## ordered PbZr0.5Ti0.5O3 (I4/m)
MACE-MPA-0 (machine-learned potential) results
remark: without LO-TO splitting
maximum zone-center phonon frequency (no LO-TO splitting): 750 cm^-1

## ZnInPS (R3m)
LDA results
volume per atom: 21.8 Å³ per atom

## NbMo3N4 (C2/m)
revPBE+SOC results
remark: doubtful: it includes the strain energy of another functional's geometry
ΔEf: -0.38 eV atom⁻¹

## Sn3S5Se (P3m1), P = 0.5 GPa
r2SCAN+rVV10 results
hole conductivity effective mass (directional harmonic mean): 0.563 mₑ

## Pb2CdCl6 (P3m1)
rev-vdW-DF2 results
polycrystalline shear modulus in the Voigt-Reuss-Hill approximation: 7.63 GPa
Young's modulus E in the Hill approximation: 20.18 GPa
second-order elastic constant C11: 36.15 GPa
second-order elastic constant C12: 20.63 GPa
second-order elastic constant C13: 12.84 GPa

## AuIn2Sn2Sb (R3m), +1.2% biaxial strain in the (0001) plane
r2SCAN results
volume per atom: 28.1 Å³ per atom

## Ru4SnSi3 (R3)
r2SCAN results
ΔEf: -0.41 eV atom⁻¹

## Mg2Zn (I4/mmm)
r2SCAN results
average DOS within approximately ±0.2 eV of the Fermi level: 0.299 states/eV per atom
average Fermi velocity: 12.23 10⁵ m/s

## ordered Nb0.5Ta0.5CrN (P4mm)
PET-OMat-S (machine-learned potential) results
polycrystalline shear modulus in the Voigt-Reuss-Hill approximation: 149.8 GPa
Young's modulus E in the Hill approximation: 384.2 GPa
second-order elastic constant C11: 508.4 GPa
second-order elastic constant C12: 284.0 GPa
second-order elastic constant C13: 149.0 GPa
second-order elastic constant C33: 492.0 GPa

## cubic perovskite SrNbO3 (Pm-3m), lattice parameters set to BaNbO3 values
PBEsol results
isotropic Poisson ratio (VRH): 0.284
vL (polycrystal): 6.780 km s⁻¹
transverse acoustic velocity vT in polycrystalline form: 3.721 km s⁻¹
elastic-constant Debye temperature TD: 518.5 K

## Ti4PdPt3Sn4 (P-43m), +6.75% shear, axes [110] and [001]
PBEsol results
electron effective mass m*: 1.66 mₑ

## ordered In0.25Ga0.625Al0.125N (Cm), (100) biaxial strain, ε = +3%
PBEsol results
electron effective mass m*: 0.12 mₑ

## Co2NiAg (P3m1)
PBEsol results
total magnetic moment per atom: 0.96 Bohr magnetons per atom

## PbCaSb4O12 (P-31m)
r2SCAN results
remark: doubtful: it includes the strain energy of another functional's geometry
ΔEf: -1.88 eV atom⁻¹

## L12 TaCo3 (Pm-3m), +1.5% biaxial strain in the (110) plane, other dimensions held
PBEsol results
average DOS within approximately ±0.2 eV of the Fermi level: 1.030 states/eV per atom
average Fermi velocity: 2.456 10⁵ m/s
E_strained − E_unstrained: 10.02 meV/atom
mean in-plane stress σ∥ (positive = tensile): 9.188 GPa

## Ba2LaAg5Se6 (C2/m), lattice parameters set to Ba2LaAg5S6 values
HSE06@PBE results
theoretical minimum direct energy gap: 2.194 eV

## Mg3SSe2 (P3m1)
r2SCAN results
theoretical energy band gap: 3.26 eV

## ordered Sn0.25Si0.75O2 (C2), lattice parameters set to GeSi3O8 values
PBE results
remark: doubtful
hole conductivity effective mass (directional harmonic mean): 4.029 mₑ

## ScInN2 (R-3m)
PET-MAD-S 1.6 (machine-learned potential) results
K0: 193 GPa

## rubidium metavanadate (Pbcm)
PBE+U results
lattice constant a: 5.520 angstrom
b-axis lattice constant: 11.61 angstrom
c: 5.818 angstrom
lab value: a = 5.261, b = 11.425, c = 5.715 Å (diffraction, on the paper's own axes)

## marcasite iron ditelluride, uniaxially strained by -2% along [010]
PET-OMat-S (machine-learned potential) results
remark: without LO-TO splitting
maximum zone-center phonon frequency (no LO-TO splitting): 271 cm^-1

## ZrSnS4 (Imma)
HSE06 results
theoretical minimum direct energy gap: 1.095 eV

## NaAuCo2O3 (P212121)
PBE+U results
total magnetic moment per atom: 0.00 Bohr magnetons per atom

## IrCo2Si6 (Immm)
PBE results
average DOS within approximately ±0.2 eV of the Fermi level: 0.363 states/eV per atom

## ordered LiTa0.5Nb0.5O3 (R-3), (0001) biaxial strain, ε = -1%
PBEsol results
E_strained − E_unstrained: 1.921 meV/atom
mean in-plane stress σ∥ (positive = tensile): -2.527 GPa

## CoFe (Pm-3m), uniaxially strained by +2% along [111]
WC results
average DOS within approximately ±0.2 eV of the Fermi level: 0.746 states/eV per atom
degree of spin polarisation around EF: -62.29 %
maximum local spin moment: 2.730 μB
lab value: unstrained CoFe (CuZn type, Pm-3m): ordered moment = 3 μB (for Fe, ordered state)

## Hf2Pt3S2Se8 (P-3m1)
PBE+D3(BJ) results
ΔEf: -0.82 eV atom⁻¹

## Hf3ScTi4Si8 (Pm), (001) biaxial strain, ε = +0.8%
PET-OMat-S (machine-learned potential) results
E_strained − E_unstrained: 1.926 meV/atom
mean in-plane stress σ∥ (positive = tensile): 2.329 GPa

## 8H-silicon carbide, (0001) biaxial strain, ε = +1%
MEAM (force field) results
volume per atom: 10.5 Å³ per atom
lab value: unstrained SiC (8-layer polytype, P63mc): volume = 10.34 Å³/atom (diffraction)

## NaLi2F3 (P2/m), -1% biaxial strain in the (010) plane
PBEsol results
volume per atom: 9.5 Å³ per atom

## AuIn (Cmmm), at 6 GPa
PBEsol results
volume per atom: 19.1 Å³ per atom

## W7Mo (P-4m2), +1.6% uniaxial strain along [001], other dimensions held
GFN1-xTB (tight binding) results
E_strained − E_unstrained: 7.350 meV/atom
uniaxial stress (+ tensile, − compressive): 7.713 GPa